Q: What does BEEF-vdW give for β-MnS (space group F-43m)?
A: The formation energy from the elements is -0.82 eV/atom.
Measurements on it find a formation enthalpy of -47.6 kcal/mol (β, sphalerite, 298 K).

Q: What does rVV10 give for zinc-blende BAs?
A: The isotropic modulus of rigidity is 123 GPa, the polycrystalline Young's modulus E is 278 GPa, the aggregate Poisson's ratio is 0.133, the elastic tensor component C11 is 259 GPa, the elastic tensor component C12 is 60.1 GPa and the elastic tensor component C13 is 60.1 GPa.
In the lab, it shows a shear modulus of 128 GPa (zincblende, single crystal, averaged), a Young's modulus of 388 GPa (cubic, single crystal), a Poisson's ratio of 0.22 (cubic), a C11 of 291 GPa (single crystal, 295 K, picosecond interferometry) and a C12 of 79.5 GPa (zinc blende, single crystal, from C11 and literature bulk modulus).

Q: What does r²SCAN give for CsCl-type RhAl?
A: The formation energy from the elements is -1.17 eV/atom.
In experiments on it, the formation enthalpy is -212.7 kJ/mol (powder, direct synthesis calorimetry).

Task: estimate the PBEsol result for Cd4As2Br3 (space group Pa-3).
Answer: cell length a 12.619 angstrom
In experiments on it, a = 12.625 Å (150 K, diffraction).

Q: What does r²SCAN+rVV10 give for orthorhombic OsB2 (space group Pmmn)?
A: The cell length a is 2.870 angstrom, the b-axis length is 4.676 angstrom and the c is 4.071 angstrom.
In the lab, it shows a = 2.872, b = 4.684, c = 4.076 Å (diffraction, on the paper's own axes).

Task: estimate the AM05 result for wurtzite AlN (remark: without LO-TO splitting).
Answer: maximum zone-center phonon frequency (no LO-TO splitting) 715 1/cm
Experimentally, AlN (F-43m) has a highest zone-centre phonon of 646 cm⁻¹ (film, infrared spectroscopic ellipsometry).

Q: What does r²SCAN give for Cs2In2(Te4O10)(TeO3)2 (space group P-1)?
A: The mean atomic volume is 18.4 Å^3/atom.
In the lab, it shows a volume of 17.95 Å³/atom (298 K, diffraction).

Task: estimate the vdW-DF-cx result for Na2Ti2Sb2O (space group No. 139).
Answer: total magnetic moment per atom 0.00 μ_B/atom

Q: What does rev-vdW-DF2 give for BiO(IO3) (space group No. 29)?
A: The formation energy from the elements is -0.88 eV/atom.

Q: What does optB86b-vdW give for Ba2NiWO6 (space group Fm-3m)?
A: The formation energy from the elements is -2.52 eV/atom.

Task: estimate the HSEsol result for Ni2ZrSn (space group No. 225).
Answer: formation energy from the elements -0.65 eV/atom

Q: What does r²SCANh give for FeAl2O4 spinel?
A: The spin magnetic moment μ_S on the iron atom is 3.29 μB.

Q: What does vdW-DF3-opt2 give for Li2MoO3(TeO3) (space group No. 14)?
A: The mean atomic volume is 12.1 Å^3/atom.
As measured, it has a volume of 12.17 Å³/atom (293 K, diffraction).

Task: estimate the MS2 result for Cs5P5Se12 (space group No. 81).
Answer: mean atomic volume 35.0 Å^3/atom
Measurements on it find a volume of 33.46 Å³/atom (292 K, diffraction).

Q: What does optB86b-vdW give for CrB-type YSi?
A: The cell length a is 4.260 angstrom, the b-axis length is 10.512 angstrom and the c is 3.826 angstrom.
Experiment gives YSi (Cmcm) a = 4.251, b = 10.526, c = 3.826 Å (on the paper's own axes).

Task: estimate the B3LYP result for orthorhombic Ca2Ge.
Answer: calculated E_g^dir 1.35 eV

Task: estimate the r²SCAN+rVV10 result for delta-CsPbI3 (space group No. 62).
Answer: cohesive energy 2.84 eV/atom

Task: estimate the LC-ωPBE result for Rb3Nb2AsSe11 (space group Cc) (on the r2SCAN+rVV10 structure).
Answer: calculated E_g^dir 6.60 eV

Task: estimate the rev-vdW-DF2 result for hausmannite (Mn3O4).
Answer: cell length a 5.735 angstrom and c 9.380 angstrom
Experimentally, Mn3O4 (I41/amd) has a = 5.762, c = 9.439 Å (tetragonal).

Q: What does HSE06 give for tetragonal PbTiO3 (space group P4mm)?
A: The calculated band-gap energy is 3.19 eV.

Q: What does r²SCAN0 give for Ba9SrTi10O30 (space group P4)?
A: The electronic dielectric constant is 4.74.

Q: What does r²SCAN+D4 give for chalcopyrite AgGaS2 (space group No. 122) (remark: without LO-TO splitting)?
A: The maximum zone-center phonon frequency (no LO-TO splitting) is 367 1/cm.
Measurements on it find a highest zone-centre phonon of 368.3 cm⁻¹ (E(TO) mode).

Task: estimate the r²SCAN+D4 result for olivine-type LiNiPO4 (remark: the highest of several in any direction; with HSE06's ε∞).
Answer: ω_LO(Γ) 1184 1/cm

Task: estimate the B3LYP result for α-V2O5 (space group Pmmn) (on the r2SCAN+rVV10 structure).
Answer: calculated E_g^dir 3.89 eV
Experimentally, it has a smallest direct gap of 2.3 eV (powder, diffuse reflectance).